First-principles data

Ru_{Ti} in α-Ti (#194) (1 out of 36) was studied in HSE, where its DOS near EF (about ±0.4 eV) equals 0.728 states/eV per atom. Within WC, Ru_{Rh} in tetragonal TaRhNiCu (#119) (20% Ru-doped) is found to have a DOS near EF (about ±0.4 eV) of 0.508 states/eV per atom. Within HSE, the (110) surface plane of tetragonal MgNbZn2 (#123) (6.2 Å slab) (remark: doubtful) is found to have a workfunction of 3.88 eV. Within MACE-MPA-0 (machine-learned potential), the (001) surface of PaCl4 (I41/amd) (7.5 Å film) is found to have a surface energy σ of 0.07 J/m2. Al_{Cd} in orthorhombic Ca2CdAsSb (#36) (1 out of 6) was studied in HSE, where its calculated largest gap near EF equals 1.030 eV and its calculated HOMO-LUMO energy gap ΔEHL equals 0.000 eV. Within PBEsol+DMFT, LaYMn4Si4 (P4/mmm) is found to have a long-time d-shell moment in the paramagnet (maximum over sites) of 2.167 μ_B and a largest unscreened (instantaneous) d-shell local moment of 2.765 μ_B. Within GGA-PBEsol, trigonal Hf5TaC2 (#156) is found to have a DOS near EF (about ±0.4 eV) of 0.764 states/eV per atom. Within r²SCAN, W2Al5 (P4/mbm) is found to have a calculated bandgap of 0.00 eV. Gd substituting for Ba in CsLi2BaBr5 (P4/mmm) (1 in 4) was studied in r²SCAN, where its calculated largest gap near EF equals 3.993 eV and its calculated HOMO-LUMO energy gap ΔEHL equals 0.021 eV. rhombohedral Ir4BiAs3S4 (#146) was studied in GGA-PBEsol, where its ε(0) equals 22.1. Zn_{Li} in tetragonal NaLiPo (#129) (1 out of 8) was studied in r2SCAN+SOC, where its calculated largest gap near EF equals 0.311 eV and its calculated HOMO-LUMO energy gap ΔEHL equals 0.000 eV. Within r²SCAN, Fe2CoGe (F-43m) is found to have a net spin moment of 1.47 μB/atom. In experiments on it, the saturation moment per atom is 1.25 μB (polycrystal, 5 K, SQUID magnetometry at 5 T). Within rVV10, v_{V}^{0} (site 1 of 3) in monoclinic MoV3Se8 (#6) (24 atoms/cell) is found to have a DOS near EF (about ±0.4 eV) of 0.582 states/eV per atom, a spin polarisation of the electronic states near the Fermi level of 2.23 %, a net spin magnetic moment per cell of 0.895 μ_B and a maximum local spin moment of 0.429 μ_B. Within GGA-PBEsol, rutile VO2 (#136) is found to have a reflectance (589 nm) of 17.68 %, a n at 589 nm of 2.421, an imaginary refractive index (589 nm) of 0.243, a n at 193 nm of 2.147 and an imaginary refractive index (193 nm) of 1.269. Measurements on VO2 (rutile, P42/mnm) find a refractive index of 1.627 (film, at 1500 nm, 338 K, metallic phase, CVD at 525 °C, 0.2 L/min O2, transmittance and reflectance fit). Pb_{Ag} in rhombohedral AgAl6 (#166) (1 out of 4) was studied in optB88-vdW, where its DOS near EF (about ±0.4 eV) equals 0.371 states/eV per atom. Within DFT-LDA, the (110) surface plane of tetragonal Hf2FeIn (#123) (10.7 Å slab) (remark: doubtful: it includes the strain energy of another functional's geometry) is found to have a surface energy σ of 1.66 J/m2. Within HSE06+D3(BJ), an ultrathin sheet of monoclinic HfTaSe2Te2 (#8) (number of layers: 2) (remark: doubtful) is found to have a workfunction of 4.51 eV. monoclinic CdHgZnS3 (#4) was studied in HSE, where its calculated largest gap near EF equals 1.851 eV and its calculated HOMO-LUMO energy gap ΔEHL equals 1.851 eV. Within PBEsol+DMFT, Fe substituting for Ni in Sc3Ru2Ni (P4/mmm) (1 in 4) is found to have a long-time d-shell moment in the paramagnet (maximum over sites) of 2.007 μ_B and a largest unscreened (instantaneous) d-shell local moment of 2.346 μ_B. Within BEEF-vdW, V_{Ir}^{0} (site 3 of 4) in tetragonal ZrTa2Ir9 (#123) (24-atom host supercell, chemical potentials taken from the elemental phases) is found to have an energy of formation of 3.31 eV. orthorhombic Mn3Ga2Al (#65) was studied in GGA-PBEsol, where its net spin moment equals 1.18 μB/atom. Within HSE03, the (100) surface of La5SnTe4 (I4/m) (10.2 Å film) (remark: doubtful) is found to have a DOS near EF (about ±0.2 eV) of 0.427 states/eV per atom. I_{Te} in tetragonal Ba5Bi2OTe (#123) (1 out of 4) was studied in GGA-PBEsol (remark: doubtful), where its substitution energy E_sub equals 0.12 eV. Within r²SCAN, monoclinic TaMoAs4 (#10) is found to have an atomic volume of 17.5 Å³ per atom.